Calculated properties

r2SCAN+SOC predicts that monoclinic CuAlSeS (space group Cm, monoclinic) has a DOS near E$_{F}$ (about ±0.4 eV) of 0.098 states/eV per atom. HSE06 gives rhombohedral Ni$_{6}$In$_{5}$Sn (space group R32, rhombohedral) (sheared by +1.5% between the [0001] and [1-100] axes) a DOS near E$_{F}$ (about ±0.4 eV) of 0.349 states/eV per atom, an E$_{strain}$ of 0.591 meV atom⁻¹ and a τ of 0.750 GPa. BLYP predicts that Hf2VPd2 (space group I4/mmm) has a DOS near E$_{F}$ (about ±0.4 eV) of 0.778 states/eV per atom, a spin polarisation near the Fermi level of -11.76 % and a largest local spin magnetic moment μ$_{spin}$ of 1.839 Bohr magnetons. PBEsol+SOC gives MnW5Si2 (space group P-4m2) a DOS near E$_{F}$ (about ±0.4 eV) of 0.560 states/eV per atom and an excess enthalpy over a mechanical mixture of Pm-3n Mn$_{3}$Si and Pm-3n W$_{3}$Si of 33.52 meV atom⁻¹. r2SCAN predicts that orthorhombic CaCrOS (space group Cmc2$_{1}$, orthorhombic) has a DOS near E$_{F}$ (about ±0.4 eV) of 0.457 states/eV per atom and a largest local spin magnetic moment μ$_{spin}$ of 2.882 Bohr magnetons. AM05 predicts that tetragonal Nb$_{2}$Pt$_{3}$Zn (space group P4/mmm, tetragonal) has a DOS near E$_{F}$ (about ±0.4 eV) of 0.485 states/eV per atom. BEEF-vdW gives monoclinic TiTa$_{2}$W (space group C2, monoclinic) a DOS near E$_{F}$ (about ±0.4 eV) of 1.171 states/eV per atom and an excess enthalpy over a mechanical mixture of Immm TiW$_{3}$ and Immm TiTa$_{3}$ of -34.32 meV atom⁻¹. optB88-vdW predicts that monoclinic La$_{2}$NiPtSi$_{2}$ (space group Pc, monoclinic) has a DOS near E$_{F}$ (about ±0.4 eV) of 0.729 states/eV per atom. r2SCAN+D3(BJ)-ATM predicts that spinel MgV2O4 (space group Fd-3m) (remark: not the ground state) has a DOS near E$_{F}$ (about ±0.4 eV) of 0.511 states/eV per atom, a spin polarisation near the Fermi level of 99.44 % and a largest local spin magnetic moment μ$_{spin}$ of 1.644 Bohr magnetons. Experiment gives MgV2O4 (Fd-3m) an ordered moment of 0.47 μB (for V, the component along c, at a low temperature, by neutron diffraction, on a single crystal). HSE12s predicts that orthorhombic Zr$_{2}$TaRu$_{6}$Zn$_{3}$ (space group Cmmm, orthorhombic) has a DOS near E$_{F}$ (about ±0.4 eV) of 0.439 states/eV per atom. PBEsol+SOC predicts that monoclinic Ru$_{2}$Co$_{2}$Ni (space group P2/m, monoclinic) has a DOS near E$_{F}$ (about ±0.4 eV) of 1.273 states/eV per atom, a largest local spin magnetic moment μ$_{spin}$ of 1.706 Bohr magnetons, a largest orbital moment magnitude on any atom of 0.080 Bohr magnetons and an excess enthalpy over a mechanical mixture of R-3m Ru$_{2}$Co$_{3}$ and R-3m Ru$_{2}$Ni$_{3}$ of 2.242 meV atom⁻¹. PBEsol predicts that tetragonal Sc$_{8}$Zr$_{2}$MgZn (space group I4/mmm, tetragonal) has a DOS near E$_{F}$ (about ±0.4 eV) of 1.373 states/eV per atom, an arithmetic mean of the Voigt and Reuss shear moduli of 31.40 GPa, a Young's modulus (Voigt–Reuss–Hill average) of 80.89 GPa, a second-order elastic constant C$_{11}$ of 90.51 GPa, a second-order elastic constant C$_{12}$ of 42.29 GPa and a second-order elastic constant C$_{13}$ of 56.93 GPa. r2SCAN+rVV10 predicts that cubic AuSnSb (space group F-43m, cubic) (remark: doubtful) has a DOS near E$_{F}$ (about ±0.4 eV) of 0.311 states/eV per atom. r2SCAN predicts that trigonal WTaAl$_{10}$ (space group P312, trigonal) has a DOS near E$_{F}$ (about ±0.4 eV) of 0.349 states/eV per atom. LDA predicts that trigonal Zr$_{4}$Te$_{7}$Se (space group P3m1, trigonal) has a DOS near E$_{F}$ (about ±0.4 eV) of 0.304 states/eV per atom. GFN1-xTB (tight binding) predicts that trigonal Si$_{3}$C (space group P3m1, trigonal) has a DOS near E$_{F}$ (about ±0.4 eV) of 0.222 states/eV per atom. AM05 gives MnWV4 (space group I-4m2) a DOS near E$_{F}$ (about ±0.4 eV) of 0.919 states/eV per atom, a spin polarisation near the Fermi level of 38.46 % and a largest local spin magnetic moment μ$_{spin}$ of 2.472 Bohr magnetons. PBEsol gives monoclinic Zr$_{6}$InGa$_{2}$N$_{3}$ (space group C2/m, monoclinic) (keeping the Zr$_{6}$AlGa$_{2}$N$_{3}$ lattice) a DOS near E$_{F}$ (about ±0.4 eV) of 0.382 states/eV per atom. TM predicts that Sr2TiRuO6 (space group Fm-3m) has a DOS near E$_{F}$ (about ±0.4 eV) of 0.246 states/eV per atom, a spin polarisation near the Fermi level of -71.89 % and a largest local spin magnetic moment μ$_{spin}$ of 1.374 Bohr magnetons. PBEsol gives orthorhombic W$_{3}$Mo$_{6}$MnCr$_{2}$ (space group Imm2, orthorhombic) a DOS near E$_{F}$ (about ±0.4 eV) of 0.758 states/eV per atom, a max. Γ phonon freq. (computed cell) of 281.0 1/cm and an excess enthalpy over a mechanical mixture of F-43m WMo$_{2}$Cr and F-43m WMo$_{2}$Mn of -4.019 meV atom⁻¹. WC predicts that cubic spinel ZnV$_{2}$O$_{4}$ (remark: not the ground state) has a DOS near E$_{F}$ (about ±0.4 eV) of 0.643 states/eV per atom, a spin polarisation near the Fermi level of 78.23 % and a largest local spin magnetic moment μ$_{spin}$ of 1.445 Bohr magnetons. When it is measured, the ordered moment is 0.8 μB (for V). rev-vdW-DF2 gives Sc3CoPt2 (space group P4/mmm) a DOS near E$_{F}$ (about ±0.4 eV) of 0.608 states/eV per atom, a spin polarisation near the Fermi level of 0.22 % and a largest local spin magnetic moment μ$_{spin}$ of 0.678 Bohr magnetons. r2SCAN predicts that orthorhombic Ca$_{6}$Mg$_{3}$Ag$_{2}$Au (space group Cmmm, orthorhombic) has a DOS near E$_{F}$ (about ±0.4 eV) of 0.714 states/eV per atom, an arithmetic mean of the Voigt and Reuss shear moduli of 15.55 GPa, a Young's modulus (Voigt–Reuss–Hill average) of 40.26 GPa, a max. Γ phonon freq. (computed cell) of 198.7 1/cm, an excess enthalpy over a mechanical mixture of P4/mmm Ca$_{2}$MgAu and P4/mmm Ca$_{2}$MgAg of -0.569 meV atom⁻¹ and a ν (Hill average) of 0.294. LDA predicts that YMnCoGe2 (space group F222) has a DOS near E$_{F}$ (about ±0.4 eV) of 0.897 states/eV per atom and a spin polarisation near the Fermi level of -17.75 %.